tetragonal rutile vanadium(IV) oxide, started as P21/c by DFT (PBEsol) -> total magnetic moment per atom 0.33 μB/atom
monoclinic TaTi2VO8 (Cm) by LDA+U -> total magnetic moment per atom 0.17 μB/atom
Nb2VN3 (Immm), at 4.5 GPa by BLYP -> total magnetic moment per atom 0.24 μB/atom
rhombohedral YFO (R-3c) by DFT (PBEsol) -> total magnetic moment per atom 0.54 μB/atom
GdBi (Fm-3m) by r²SCAN+D4 -> total magnetic moment per atom 3.50 μB/atom
rhombohedral GeCrTe3 (R-3), +2% biaxial strain in the (0001) plane by LDA+U -> total magnetic moment per atom 0.60 μB/atom; vs expt.: unstrained GeCrTe3 (layered van der Waals honeycomb, R-3): saturation moment per atom 0.6 μB (single crystal, 2 K, isothermal magnetization)
tetragonal CaTi2S4 (I41/amd) by DFT (PBEsol) -> total magnetic moment per atom 0.23 μB/atom
rhombohedral Ba3CoCrO6 (R-3c) by PBE+U -> total magnetic moment per atom 0.27 μB/atom